Computed values

Task: estimate the DFT (PBEsol) result for In2TeN (P4/mmm) (remark: doubtful: the cell and its end members may not have kept one structure).
Answer: energy of mixing from InTe and InN in the Fm-3m structure 780.8 meV/atom

Task: estimate the r2SCAN meta-GGA result for SrBa3Si2S8 (C2).
Answer: mean distance from the Si site to its 4 nearest neighbours 2.140 Å

Q: What does bond-order (force field) give for zinc-blende CdSe (F-43m) (-2% biaxial strain in the (110) plane)?
A: The lowest optical phonon at the zone centre (negative if imaginary) is 231.3 cm⁻¹.

Task: estimate the optPBE-vdW result for AlPdO2 (P6_3/mmc) (at the lattice parameters of PdGaO2).
Answer: calculated band gap 0.00 eV

Task: estimate the HSE06 hybrid DFT result for MnIn (P6/mmm) (-1% uniaxial strain along [11-20]).
Answer: net magnetic moment 1.99 μB per atom

Task: estimate the HSE06 hybrid DFT result for BiInS3 (P21/m) (+1.6% biaxial strain in the (010) plane).
Answer: calculated band gap 2.09 eV
When BiInS3 (Pnma) is measured, the band gap is 1.3 eV (film, 500 nm, optical absorption).

Task: estimate the HSE06 hybrid DFT result for Nb2NaKO6 (Pm).
Answer: calculated band gap 3.36 eV

Q: What does DFT (PBEsol) give for GaCuNiLa (R3m) (-1.5% [1-100] uniaxial strain)?
A: The density of states within about 0.2 eV of the Fermi level is 0.703 states/eV per atom, the mean Fermi velocity is 4.009 10⁵ m/s, the energy relative to the unstrained cell is 1.578 meV/atom and the uniaxial stress, positive in tension is -1.875 GPa.

Q: What does SevenNet-l3i5 (machine-learned potential) give for TaGe (I4_1md) (at the lattice parameters of TaP) (remark: without LO-TO splitting)?
A: The highest zone-center phonon frequency is 291 cm⁻¹.

Q: What does r2SCAN meta-GGA give for TaYAs (I4/mmm) (under biaxial strain of +1.5% in the (001) plane)?
A: The strain normal to the (001) plane is -0.928 %.

Task: estimate the sX-LDA result for PbCl4 (I-42m) (6 GPa).
Answer: lowest optical phonon at the zone centre (negative if imaginary) 65.96 cm⁻¹

Task: estimate the DFT (PBEsol) result for Sn2AlCuO6 (R3).
Answer: bulk modulus 170 GPa

Q: What does DFT (PBEsol) give for Sr2GeO4 (I4/mmm)?
A: The highest zone-centre vibration of the computed cell is 742.9 cm⁻¹.

Task: estimate the DFT (PBEsol) result for Al3Ga2Ta (P-4m2).
Answer: lowest optical phonon at the zone centre (negative if imaginary) 94.03 cm⁻¹

Task: estimate the optPBE-vdW result for PdGeS4 (P2/m) (remark: without LO-TO splitting).
Answer: highest zone-center phonon frequency 341 cm⁻¹

Q: What does DFT (PBEsol) give for LaPd5Al2 (I4/mmm)?
A: The lowest optical phonon at the zone centre (negative if imaginary) is 83.12 cm⁻¹.

Task: estimate the r²SCAN+D3(BJ) result for β-InSe (P6_3/mmc) (+0.5% [11-20] uniaxial strain).
Answer: lattice constant c 16.93 Å, density 5.408 g/cm³, mean distance to the nearest neighbour 2.643 Å, shortest distance from Se to its first shell of neighbours 2.643 Å, longest distance from Se to its first shell of neighbours 2.646 Å and mean transverse strain -0.133 %
In experiments on unstrained InSe (beta polytype, hexagonal, P63/mmc), a = 4.005, c = 16.66 Å (single crystal, X-ray diffraction). In experiments on unstrained InSe (hexagonal, P63/mmc), the density is 5.55 g/cm³.

Q: What does r2SCAN meta-GGA give for Sr2AgAs (Fm-3m) (on the lattice of Ba2AgAs)?
A: The calculated smallest direct gap is 0.394 eV.

Q: What does Stillinger-Weber (force field) give for Cd3ZnHgSe4Te (Cm)?
A: The bulk modulus is 54 GPa.

Q: What does MACE-MPA-0 (machine-learned potential) give for Al5Nb3 (Fmm2)?
A: The lowest optical phonon at the zone centre (negative if imaginary) is 91.93 cm⁻¹.

Q: What does r2SCAN meta-GGA give for cubic perovskite MoBaO3 (under biaxial strain of +3.6% in the (001) plane)?
A: The density is 6.763 g/cm³, the mean distance to the nearest neighbour is 2.201 Å, the shortest distance from O to its first shell of neighbours is 1.973 Å, the longest distance from O to its first shell of neighbours is 2.092 Å and the strain normal to the (001) plane is -2.312 %.
Measurements on unstrained MoBaO3 (perovskite type, Pm-3m) find a density of 7.079 g/cm³ (X-ray cell volume).

Q: What does HISS give for GaCsH4 (F-43m)?
A: The calculated band gap is 6.30 eV.

Q: What does PBEsol+DMFT give for Ir3Ti2Ca (P4/mmm)?
A: The largest lasting moment of a d shell in the paramagnet is 0.062 μB, the largest instantaneous moment of a d shell is 1.544 μB and the mass enhancement of the quasiparticles is 1.055.

Task: estimate the HISS result for Rh3V (Pm-3m) (uniaxial strain ∥ [001]: +2.4%, transverse dimensions constant) (remark: without LO-TO splitting).
Answer: highest zone-center phonon frequency 252 cm⁻¹